DFT results

At the r2SCAN meta-GGA level, ScIn2N3 [#164] (-0.75% (0001) biaxial strain) shows a strain energy per atom of 2.129 meV/atom and a mean biaxial stress (tension positive) of -3.391 GPa. According to rVV10, TaTe2 [#194] (cell parameters taken from VTe2) has a frequency of the lowest Γ-point optical mode (negative values denote imaginary frequencies) of 25.54 cm-1. In experiments on PtS2 (P-3m1), the highest zone-centre phonon is 343 cm⁻¹ (film, Raman). At the r2SCAN+D3(BJ) level, 1T-PtS2 (strained +1.12% in shear between [1-100] and [0001]) (remark: without LO-TO splitting) shows a highest-frequency Γ mode without LO–TO splitting of 346 cm-1. At the AM05 level, RhPdAs [F-43m] shows a DOS near EF (about ±0.2 eV) of 0.601 states/eV per atom, an average electron speed at the Fermi level of 4.198 10⁵ m/s, an arithmetic mean of the Voigt and Reuss shear moduli of 24.44 GPa, a Young's modulus (Voigt–Reuss–Hill average) of 70.31 GPa, an elastic stiffness coefficient c11 of 198.7 GPa and an elastic stiffness coefficient c12 of 185.5 GPa. At the DD-r2SCANH level, SnGeSe4 [#82] shows a computed lowest direct bandgap of 2.705 eV. At the DFT (PBEsol) level, CdZn2S2Se [#44] shows a volume per atom of 21.9 A^3/atom. According to DFT (PBEsol), ScHfIrPd [#216] has a DOS near EF (about ±0.2 eV) of 0.677 states/eV per atom, an average electron speed at the Fermi level of 4.634 10⁵ m/s, an arithmetic mean of the Voigt and Reuss shear moduli of 42.08 GPa, a Young's modulus (Voigt–Reuss–Hill average) of 116.8 GPa, an elastic stiffness coefficient c11 of 201.4 GPa and an elastic stiffness coefficient c12 of 159.2 GPa. According to DFT (PBEsol), Na3AuTe2 [R-3c] has a mh* (harmonic average over directions) of 0.758 m_e, an arithmetic mean of the Voigt and Reuss shear moduli of 8.85 GPa, a Young's modulus (Voigt–Reuss–Hill average) of 23.22 GPa, an elastic stiffness coefficient c11 of 29.40 GPa and an elastic stiffness coefficient c12 of 15.49 GPa. At the r2SCAN meta-GGA level, Mg3ZnCd [#44] (at 2 GPa) (remark: without LO-TO splitting) shows a highest-frequency Γ mode without LO–TO splitting of 296 cm-1. According to DD-RSH-CAM, Ca3SrNb2O9 [#164] has a computed energy gap of 6.00 eV. According to LDA (VWN), Ti4N [#221] (cell parameters taken from Zr4N) has a magnetic moment of 0.00 μ_B/atom. At the DFT (PBEsol) level, PdNiAgIn2 [#156] (at 12 GPa) shows a DOS near EF (about ±0.2 eV) of 0.496 states/eV per atom, an intraband plasma frequency ωp (isotropic average) of 6.544 eV, an ωp (basal plane) of 6.965 eV, a ħω_p,c of 5.606 eV, a product of resistivity and electron mean free path, averaged over directions of 8.961 10⁻¹⁶ Ω m² and an in-plane ρ0 × λ (⊥ c) of 8.288 10⁻¹⁶ Ω m². According to PET-MAD-S 1.6+D3(BJ) (machine-learned potential), Al2S2Se [#12] has a formation energy of -1.18 eV/atom. At the PET-OMat-S (machine-learned potential) level, Ta2Nb2AsBi3 [#25] shows a bulk modulus B of 121 GPa. When Cu2ZnSiS4 (orthorhombic, Pmn21) at ambient pressure is measured, the density is 3.94 g/cm³. When Cu2ZnSiS4 (Pmn21) is measured, a = 7.437, b = 6.4, c = 6.139 Å (296 K, diffraction, on the paper's own axes). According to r2SCAN meta-GGA, Cu2ZnSiS4 [#31] (at 5 GPa) has a cell parameter a of 7.180 angstrom, a unit-cell edge length b of 6.292 angstrom, a unit-cell edge length c of 6.028 angstrom, a calculated density of 4.253 g/cm3, an average distance from each atom to its closest neighbor of 2.169 angstrom and a shortest center-to-vertex distance in the Cu coordination polyhedron of 2.229 angstrom. At the r2SCAN+D3(BJ) level, MgZnI3Br [#1] (remark: without LO-TO splitting) shows a highest-frequency Γ mode without LO–TO splitting of 309 cm-1.